{"compound": "MgCu2", "space_group": "Fd-3m", "method": "SevenNet-0 (machine-learned potential)", "remark": "without LO-TO splitting", "highest-frequency Γ mode without LO–TO splitting [cm^-1]": 285}
{"compound": "ordered InP0.5As0.25Sb0.25", "space_group": "Cm", "method": "r²SCAN", "remark": "without LO-TO splitting", "highest-frequency Γ mode without LO–TO splitting [cm^-1]": 307}
{"compound": "W3TaGeSi7", "space_group": "Imm2", "method": "SevenNet-0 (machine-learned potential)", "remark": "without LO-TO splitting", "highest-frequency Γ mode without LO–TO splitting [cm^-1]": 341}
{"compound": "GaP", "system": "at the lattice parameters of AlP", "experiment": "unstrained GaP (F-43m): highest zone-centre phonon = 364.8 cm⁻¹ (far-infrared ellipsometry)", "method": "PBEsol", "remark": "without LO-TO splitting", "highest-frequency Γ mode without LO–TO splitting [cm^-1]": 347}
{"compound": "AgAuS", "space_group": "Cmcm", "method": "SevenNet-0 (machine-learned potential)", "remark": "without LO-TO splitting", "highest-frequency Γ mode without LO–TO splitting [cm^-1]": 227}
{"compound": "Hf3NbC4", "space_group": "Pm-3m", "method": "PBE", "remark": "without LO-TO splitting", "highest-frequency Γ mode without LO–TO splitting [cm^-1]": 583}
{"compound": "ordered In0.5Ga0.25Al0.25Sb", "space_group": "Pmm2", "method": "r2SCAN+D3(BJ)", "remark": "without LO-TO splitting", "highest-frequency Γ mode without LO–TO splitting [cm^-1]": 309}
{"compound": "anatase-type SnO2", "space_group": "I41/amd", "experiment": "SnO2 (rutile, P42/mnm): highest zone-centre phonon = 779.2 cm⁻¹ (powder, Raman)", "method": "LDA", "remark": "without LO-TO splitting", "highest-frequency Γ mode without LO–TO splitting [cm^-1]": 746}
{"compound": "WGeSi", "space_group": "I4mm", "method": "MACE-MPA-0 (machine-learned potential)", "remark": "without LO-TO splitting", "highest-frequency Γ mode without LO–TO splitting [cm^-1]": 302}
{"compound": "La2ScAlS6", "space_group": "P4/mmm", "method": "SevenNet-l3i5+D3(BJ) (machine-learned potential)", "remark": "without LO-TO splitting", "highest-frequency Γ mode without LO–TO splitting [cm^-1]": 518}
{"compound": "HfZrTi2Se8", "space_group": "Cmm2", "method": "SevenNet-0+D3(BJ) (machine-learned potential)", "remark": "without LO-TO splitting", "highest-frequency Γ mode without LO–TO splitting [cm^-1]": 255}
{"compound": "AlSb", "space_group": "Pa-3", "experiment": "AlSb (F-43m): highest zone-centre phonon = 319 cm⁻¹ (infrared reststrahlen reflectivity)", "method": "AM05", "remark": "without LO-TO splitting", "highest-frequency Γ mode without LO–TO splitting [cm^-1]": 300}
{"compound": "Bi2Te3", "system": "sheet, +1.5% in-plane biaxial strain", "method": "r²SCAN", "remark": "without LO-TO splitting", "highest-frequency Γ mode without LO–TO splitting [cm^-1]": 142}
{"compound": "Au3InGe4", "space_group": "P-3m1", "method": "PET-MAD-S 1.6 (machine-learned potential)", "remark": "without LO-TO splitting", "highest-frequency Γ mode without LO–TO splitting [cm^-1]": 175}
{"compound": "fluorite-type PtSn2", "method": "RPBE", "remark": "without LO-TO splitting", "highest-frequency Γ mode without LO–TO splitting [cm^-1]": 130}
{"compound": "Cs2PtC2", "space_group": "P-3m1", "experiment": "highest zone-centre phonon = 1835 cm⁻¹ (powder, Raman)", "method": "PBE", "remark": "without LO-TO splitting", "highest-frequency Γ mode without LO–TO splitting [cm^-1]": 1777}